Calculations on Mg₄LaZn (P4/mmm, No. 123) with MACE-MPA-0 (machine-learned potential) yield a shear modulus (Hill average) of 17.34 GPa, a Young's modulus (Hill average) of 45.10 GPa, an elastic constant C11 of 45.80 GPa, an elastic constant C12 of 28.88 GPa, an elastic constant C13 of 35.22 GPa and an elastic constant C33 of 54.25 GPa.
Experimentally, CdTe (P63mc) has a band gap of 1.47 eV (film, UV-Vis absorption). Calculations on wurtzite CdTe (uniaxial strain ∥ [0001]: -0.5%) with sX-LDA yield a calculated smallest direct gap of 1.384 eV, an energy relative to the unstrained cell of 0.202 meV/atom and a uniaxial stress, positive in tension of -0.287 GPa.